MgLaNi₂Sb₂ (P3̄m1), in the MgLaNi₂As₂ lattice | DFT (PBEsol) | lowest optical phonon frequency at Γ (imaginary shown as negative) 97.62 cm-1
ScTaN₂ (P6₃/mmc) | DFT (r2SCAN) | V/N 10.7 A^3/atom
In3Al3Sb2As4 (P3m1) | MACE-MPA-0 (machine-learned potential) | lowest optical phonon frequency at Γ (imaginary shown as negative) 27.75 cm-1
cubic AlP, (111) in-plane biaxial strain of +3%, no out-of-plane cell relaxation | WC | energy difference ΔE with respect to the unstrained lattice 22.96 meV per atom | average in-plane stress (tensile positive) 5.595 GPa
Pb₂Cd₂S₃Te (R3m) | DFT (PBEsol) | conduction-band effective mass 0.66 mₑ
MgBeGe₂As₂P₂ (C2) | PBEsol+D3 | direction-averaged hole mass mh (harmonic mean) 0.229 mₑ | ΔE_mix vs. I4̄ MgBeGe₂P₄ and I4̄ MgBeGe₂As₄ 3.365 meV per atom
WPtAu (P4/nmm) | rev-vdW-DF2 | theoretical band gap Eg 0.00 eV
YAl2CNO (R-3m) | DFT (LDA) | theoretical band gap Eg 0.24 eV
ilmenite-type CuVO₃ (R3̄) | DFT (PBEsol) | C33 220.4 GPa | C44 21.55 GPa | Poisson's ratio νH in the Hill approximation 0.391 | longitudinal wave speed cL in a polycrystal 6.441 km/s | polycrystalline shear wave velocity 2.726 km/s | Debye temperature (elastic) 429.7 K
TaNb₅Fe₂ (I4/mmm) | DFT (r2SCAN) | polycrystalline shear wave velocity 2.424 km/s | Debye temperature (elastic) 319.4 K
Li₃LuBr₆ (R3) | HSE06+BSE (remark: doubtful) | lowest direct exciton binding energy 1.433 eV | lowest optically allowed excitonic transition energy 4.585 eV | RI at 589 nm (incl. excitons) 2.012
Ca₂RhPt₃ (R3̄m) | HISS | V/N 18.2 A^3/atom
Cd₂ZrO₄ (Pbam) | HSE06+BSE | RI at 589 nm (incl. excitons) 2.293
MoSiGe (P3212), -0.75% biaxial strain in the (0001) plane | hybrid DFT (HSE06) | out-of-plane strain normal to (0001) 0.459 %
GaCl (Cmcm), +1.6% axial strain along [001] at fixed cross-section | B1WC | theoretical Eg^dir 1.065 eV
TaAs2 (C2/m) | DFT (r2SCAN) | a 9.370 Å | lattice parameter b 3.419 Å | lattice constant c 7.804 Å | ρ 10.12 g/cc | mean nearest-neighbor separation 2.603 Å | lattice angle β of the conventional cell 119.8 degrees; vs experimental value: a = 9.338, b = 3.385, c = 7.757 Å (monoclinic NbAs2-type, single crystal, 300 K, single-crystal X-ray diffraction, on the paper's own axes), density = 10.34 g/cm³ (NbAs2 type, X-ray density, X-ray diffraction)